{"formula": "MoCrSb4", "sg": "P2/m", "xc": "PET-OMat-S (machine-learned potential)", "E_f [eV atom⁻¹]": 0.16}
{"formula": "Ga5P2As3", "sg": "Cm", "case": "+3% uniaxial strain along [100]", "xc": "DFT (PBEsol)", "hole effective mass (harmonic mean over directions) [m_e]": 0.118, "energy difference ΔE with respect to the unstrained lattice [meV per atom]": 7.796, "uniaxial normal stress (compression negative) [GPa]": 3.946}
{"formula": "Sn3SiO8", "sg": "R-3", "xc": "rigid-ion Morse (force field)", "bulk elastic modulus [GPa]": 248}
{"formula": "Sc₃Zn₂InO₈", "sg": "Cm", "xc": "MACE-MPA-0 (machine-learned potential)", "bulk elastic modulus [GPa]": 140}
{"formula": "NaLiS₂", "sg": "P6₃/mmc", "xc": "DFT (PBEsol)", "single-crystal elastic constant C13 [GPa]": 15.71, "single-crystal elastic constant C33 [GPa]": 61.65, "single-crystal elastic constant C44 [GPa]": 3.02}
{"formula": "InAlO₃", "sg": "R3c", "case": "constrained to the InGaO₃ lattice", "xc": "DFT (r2SCAN)", "remark": "without LO-TO splitting", "highest Γ-point phonon frequency [cm^-1]": 628}
{"formula": "MoRuGe2", "sg": "P21", "xc": "rVV10", "density of states within about 0.2 eV of the Fermi energy [states/eV per atom]": 0.668}
{"formula": "ZrNb₂N₃", "sg": "Immm", "xc": "LAK", "density of states within about 0.2 eV of the Fermi energy [states/eV per atom]": 0.372}
{"formula": "La₂TiFeO₆", "sg": "P4/mmm", "case": "at 5 gigapascals", "xc": "DFT (PBEsol)", "N(E_F) [states/eV per atom]": 0.439, "spin polarisation in the vicinity of the Fermi level [%]": -66.07}
{"formula": "BaAl2ZrO6", "sg": "P21/m", "xc": "rigid-ion Morse (force field)", "atomic volume [A^3/atom]": 13.3}
{"formula": "ZrNbSi₂", "sg": "Pmmm", "case": "at 5 gigapascals", "xc": "PET-OMAD-S (machine-learned potential)", "atomic volume [A^3/atom]": 15.9}
{"formula": "CuPt-ordered InGaSb₂", "sg": "R3m", "case": "ε_[0001] = -1.2%, uniaxial", "xc": "DFT (PBE)", "theoretical bandgap energy [eV]": 0.00, "expt.": "unstrained Ga0.5In0.5Sb (alloy, F-43m): band gap 0.34 eV"}
{"formula": "hexagonal graphite (carbon)", "xc": "rVV10", "atomic volume [A^3/atom]": 8.9, "expt.": "volume 8.82 Å³/atom (diffraction)"}
{"formula": "NbSTe", "sg": "P6̄m2", "xc": "PBE+D3(BJ)", "density [g/cm^3]": 6.497, "⟨d_NN⟩ [Å]": 2.639, "cell length a [Å]": 3.394, "cell parameter along the c axis [Å]": 12.94, "⟨d⟩ from the Nb site to its 6 NNs [Å]": 2.639}
{"formula": "lutetium tantalate", "sg": "P2/c", "case": "(001) biaxial strain, ε = -1.5%", "xc": "DFT (PBE)", "atomic volume [A^3/atom]": 12.3, "expt.": "unstrained LuTaO4 (P2/c): volume 11.92 Å³/atom (diffraction)"}
{"formula": "InGaPSb", "sg": "P3m1", "case": "+2% equibiaxial strain in (0001), other strain components zero", "xc": "DFT (PBE)", "lowest zone-centre optic mode frequency (negative when imaginary) [cm^-1]": 43.08}